At the vdW-DF2 level, CuSbSr [P63/mmc, hexagonal] (+1% isotropic strain within the (0001) plane) shows a ΔE vs. the undeformed cell of 1.994 meV/atom and an average in-plane stress (tensile positive) of 1.089 GPa.

At the AM05 level, Ga5NP3As [Imm2] shows a computed minimum vertical band gap of 0.511 eV.

At the PBEsol level, a sheet of TaSn3Se8 (+2% biaxial strain in its plane) shows a ΔE vs. the undeformed cell of 7.565 meV/atom and an average in-plane stress (tensile positive) of 1.413 N/m.

At the PBE level, VFe [Pm-3m] shows a mean atomic volume of 12.0 Å3/atom. In experiments on it, the volume is 12.32 Å³/atom (diffraction).

According to PBE, half-Heusler NiSiTi has a hole conductivity effective mass (directional harmonic mean) of 1.117 m0, a shear modulus (VRH average) of 92.42 GPa, an isotropic Young's modulus in the Voigt–Reuss–Hill (VRH) scheme of 231.7 GPa, a second-order elastic constant C11 of 262.4 GPa and a second-order elastic constant C12 of 103.5 GPa.

According to PBEsol, zincblende GeSi [F-43m, cubic] (-0.8% isotropic strain within the (110) plane) has a lowest zone-center optical phonon frequency (negative if imaginary) of 409.2 1/cm.

At the HSE06@PBE level, a free-standing 2D crystal of MoO6W (uniaxial Δa/a0 = +2.4% at fixed transverse dimensions, with a the shortest lattice vector) shows a computed minimum vertical band gap of 3.719 eV.

At the PBE0@PBE level, In3AlN4 [Pm] (+0.75% biaxial strain in the (100) plane) shows a computed Eg of 1.97 eV.

According to MACE-MPA-0 (machine-learned potential), Bi2FeO6Ru [C2/m, monoclinic] (at p = 3 GPa) has a mean atomic volume of 12.7 Å3/atom.

At the rev-vdW-DF2 level, Al3B3N5As [Amm2] shows a mean atomic volume of 12.8 Å3/atom.

At the r²SCAN level, caesium magnesium fluoride (CsMgF3) [Pm-3m, cubic] (constrained to the RbMgF3 lattice) shows an average electron effective mass of 0.44 m0.

At the PBE+D3(BJ) level, GeTeZr [P4/nmm, tetragonal] (-1.2% [001] uniaxial strain) (remark: without LO-TO splitting) shows a maximum zone-center phonon frequency (no LO-TO splitting) of 251 1/cm.

According to GW (G₀W₀@PBE), aluminium nitride (AlN) has a computed minimum vertical band gap of 5.794 eV. Experiment gives it a band gap of 6.2 eV (adamantine, 300 K).

At the PBE level, TaSi4C5 [R3m] shows an electronic DOS in a window of about ±0.2 eV centered on the Fermi energy of 0.268 states/eV per atom.

According to PET-MAD-S 1.6 (machine-learned potential), cadmium diphosphate (Cd2P2O7) [C2/m, monoclinic] has an incompressibility of 118 GPa.

According to r²SCAN+D3(BJ), K [Im-3m] has a computed Eg of 0.00 eV. Experimentally, K (Im-3m) has a band gap of 0 eV (bcc, a metal, no gap).

At the PBE level, MgO2Zn [P4/mmm, tetragonal] (+2% [100] uniaxial strain) shows a ΔE vs. the undeformed cell of 3.597 meV/atom and an applied uniaxial stress (σ > 0 for tension) of 4.354 GPa.

According to PBE, Co4Fe3Ni2Si3 [P-3m1, trigonal] (+1% isotropic strain within the (0001) plane) has an electronic DOS in a window of about ±0.4 eV centered on the Fermi energy of 0.876 states/eV per atom, a spin polarization near the Fermi level of -50.99 %, a largest local spin magnetic moment μ_spin of 2.787 μ_B, a ΔE vs. the undeformed cell of 1.893 meV/atom and an average in-plane stress (tensile positive) of 2.706 GPa.

According to PW91, FeNiPt [P3m1, trigonal] has a magnetization M of 1.25 μB per atom.

At the r²SCAN level, TiCu [R-3m] (remark: doubtful: it includes the strain energy of another functional's geometry) shows a formation energy per atom of 0.16 eV per atom. Experimentally, TiCu (P4/nmm) has a formation enthalpy of -22.2 kJ/mol (powder, calorimetry).

At the vdW-DF-C09 level, FeMo2 [Fmmm, orthorhombic] shows a magnetization M of 0.69 μB per atom.

According to SCAN, Al2O6SrZr [R32, rhombohedral] has a computed Eg of 4.00 eV.

At the SevenNet-0 (machine-learned potential) level, CoGeLi2O4 [P2/m, monoclinic] shows a lowest zone-center optical phonon frequency (negative if imaginary) of -61.25 1/cm.

At the PET-OMat-S (machine-learned potential) level, InGa2Al3P6 [Pm] shows a mean atomic volume of 21.7 Å3/atom.

According to r²SCAN, MgCd3ZnTe5 [Cm] has a lattice constant a of 15.11 Å, a cell length b of 4.554 Å, a c-axis length of 11.17 Å, a calculated density of 5.278 g/cm^3, an average distance from each atom to its closest neighbor of 2.750 Å and a β angle of the conventional unit cell of 119.4 degrees.

According to WC, willemite-II trisilicon tetranitride has a computed minimum vertical band gap of 4.145 eV. Experiment gives Si3N4 (c (cubic), Fd-3m) a band gap of 4.8 eV.

According to PBE, AlF6LiMg [P-31c, trigonal] has an average electron effective mass of 0.57 m0.

According to MACE-MPA-0 (machine-learned potential), Ca3GeSe4 [Pmmm] has a lowest zone-center optical phonon frequency (negative if imaginary) of -113.4 1/cm.

At the MEAM (force field) level, CoCu [P-6m2] shows a shear modulus (VRH average) of 63.60 GPa, an isotropic Young's modulus in the Voigt–Reuss–Hill (VRH) scheme of 172.3 GPa, a second-order elastic constant C11 of 297.5 GPa, a second-order elastic constant C12 of 152.4 GPa, a second-order elastic constant C13 of 146.6 GPa and a second-order elastic constant C33 of 287.7 GPa.

At the SevenNet-0 (machine-learned potential) level, ErCoMnSi2 [I-4m2] (remark: not the ground state; without LO-TO splitting) shows a maximum zone-center phonon frequency (no LO-TO splitting) of 361 1/cm.

At the PBE level, F5LiNa4 [I4/mmm, tetragonal] ((001) plane strained biaxially by +2%, remaining dimensions unchanged) shows a ΔE vs. the undeformed cell of 3.207 meV/atom and an average in-plane stress (tensile positive) of 1.983 GPa.

At the PBE level, MoTi [Cmmm, orthorhombic] (-2.4% [010] uniaxial strain, lateral dimensions fixed) (remark: without LO-TO splitting) shows a maximum zone-center phonon frequency (no LO-TO splitting) of 242 1/cm.